DFT results

formula & symmetry & theory & result & measured \\
\hline
orthorhombic YbHfO3 & Pnma & DFT-PBE & computed VBM–CBM gap 0.7 eV & - \\
trigonal Sr3TeS2 & P-3m1 & DD-r2SCANH with spin-orbit coupling & bandgap difference (lowest direct − fundamental, DD-r2SCANH) 0.93 eV & - \\
BaBi3O4Te2 & Amm2 & DFT (r2SCAN) & density 7.85 g/cm^3; formation energy with respect to competing phases 35 meV atom⁻¹; atomisation energy per atom 3.81 eV atom⁻¹; DOS(EF) 0.28 per eV per atom & - \\
cubic ordered Cs0.75Rb0.25Au & Pm-3m & DFT-PBE & density 5.30 g/cm^3; formation energy with respect to competing phases 13 meV atom⁻¹; atomisation energy per atom 2.18 eV atom⁻¹ & - \\
trigonal BaLa2ThO6 & P-3m1 & DFT (r2SCAN) & density 7.31 g/cm^3; formation energy with respect to competing phases 14 meV atom⁻¹; atomisation energy per atom 6.92 eV atom⁻¹ & - \\
ThSnBr6 & P-6 & r2SCAN+rVV10 & density 5.71 g/cm^3; formation energy with respect to competing phases 22 meV atom⁻¹; atomisation energy per atom 3.86 eV atom⁻¹ & - \\
TlLuTe2 & R-3m & r2SCAN+rVV10 & ΔHf -1.2 eV atom⁻¹ & - \\
rhombohedral Cs3Cr2Br9 & R3m & DFT-PBE & density 4.00 g/cm^3; formation energy with respect to competing phases 10 meV atom⁻¹; atomisation energy per atom 2.91 eV atom⁻¹ & - \\
cubic Zr2C & Fd-3m & DFT-PBE & volume 17 Å^3/atom & - \\
Ca5Sn3 & I4/mcm & DFT (r2SCAN) & ΔHf -0.7 eV atom⁻¹ & - \\
CoMnO3(OH) & Pm & DFT (r2SCAN) & maximum atomic magnetic moment μ_max 2.40 Bohr magnetons & - \\
trigonal ordered GdBr0.5Cl1.5 & P-3m1 & r2SCAN+rVV10 & net magnetization 2.7 μB per atom & - \\
rhombohedral GdRh3Te6 & R-3 & r2SCAN+rVV10 & ΔHf -0.7 eV atom⁻¹ & - \\
elpasolite Cs2LiLaBr6 & Fm-3m & r2SCAN+rVV10 & ΔHf -2.1 eV atom⁻¹ & - \\
tetragonal Li4Mn4NiAs4 & P4mm & DFT (r2SCAN) & maximum atomic magnetic moment μ_max 3.89 Bohr magnetons; saturation magnetization 0.00 T; Fermi-level spin polarization magnitude 0.0 %; E(lowest non-FM order) − E(FM) -250 meV per magnetic atom & - \\
tetragonal CeMg2Si2 & P4/mmm & DFT (r2SCAN) & volume 21 Å^3/atom & volume = 20.83 Å³/atom (diffraction) \\